Experiment gives O5SbTl5 (Cmc21) a volume of 19.52 Å³/atom (diffraction). At the DFT-r2SCAN level, O$_{5}$SbTl$_{5}$ (Cmc2$_{1}$) shows an average volume per atom of 20.4 Å³/atom.
According to DFT-r2SCAN, As$_{3}$KPd$_{5}$ (Cmcm) has an average volume per atom of 18.7 Å³/atom.
According to DFT-r2SCAN, Ho$_{3}$O$_{7}$Os (C222$_{1}$) has an average volume per atom of 12.8 Å³/atom.
At the DFT-r2SCAN level, Ti3AuO (Pm-3m) shows an average volume per atom of 13.9 Å³/atom.
At the r2SCAN+rVV10 level, Si$_{3}$Y (I4/mmm) shows an average volume per atom of 17.5 Å³/atom.
According to DFT-r2SCAN, Cd$_{9}$Pd$_{2}$Sr (I4$_{1}$/amd) has an average volume per atom of 21.6 Å³/atom.
In experiments on Cu9S5 (R-3m), the volume is 15.33 Å³/atom (diffraction). According to r2SCAN+rVV10, digenite (Cu$_{9}$S$_{5}$) has an average volume per atom of 14.5 Å³/atom.
At the revTPSS level, AlTa$_{3}$ (Pm$\bar{3}$n) shows an average volume per atom of 17.1 Å³/atom.
According to DFT-r2SCAN, La$_{2}$O$_{7}$Pd$_{2}$ (Fd$\bar{3}$m) has an average volume per atom of 13.2 Å³/atom.
According to DFT-r2SCAN, CsRh$_{4}$Sb$_{12}$ (Im$\bar{3}$) has an average volume per atom of 24.6 Å³/atom.
According to DFT-r2SCAN, La$_{3}$Pt$_{2}$ (R$\bar{3}$) has an average volume per atom of 27.9 Å³/atom.
According to DFT-r2SCAN, Ho$_{4}$Mn$_{3}$RuSi$_{4}$ (P$\bar{4}$m2) has an average volume per atom of 18.7 Å³/atom.
At the DFT-r2SCAN level, AuRb$_{3}$Si$_{4}$ (Pmmn) shows an average volume per atom of 32.0 Å³/atom.
At the DFT-r2SCAN level, AuAs2 (Pa-3) shows an average volume per atom of 20.4 Å³/atom.
At the r2SCAN+U level, lithium manganese arsenate (LiMnAsO$_{4}$) (Pnma) shows an average volume per atom of 11.6 Å³/atom.
According to DFT-PBEsol, B$_{2}$CrMn (Amm2) has an average volume per atom of 8.1 Å³/atom.
At the DFT-r2SCAN level, Ti2Mo2C3 (R-3m) shows an average volume per atom of 11.1 Å³/atom.
According to r2SCAN+rVV10, BeCdSi$_{2}$P$_{4}$ (No. 82) has an average volume per atom of 18.8 Å³/atom.
According to DFT-r2SCAN, Hf2CN (R-3m) has an average volume per atom of 12.1 Å³/atom.
At the r2SCANh level, ZnGeAsP (I212121) shows an average volume per atom of 21.1 Å³/atom.
At the r2SCANh level, NSY$_{2}$ (R$\bar{3}$m) shows an average volume per atom of 17.6 Å³/atom.
According to r2SCAN+rVV10, CaCd$_{2}$Se$_{3}$ (Imm2) has an average volume per atom of 30.4 Å³/atom.
At the DFT-r2SCAN level, GdSiZn (P$\bar{6}$m2) shows an average volume per atom of 20.1 Å³/atom.
According to DFT-r2SCAN, TaW (Cmmm) has an average volume per atom of 16.8 Å³/atom.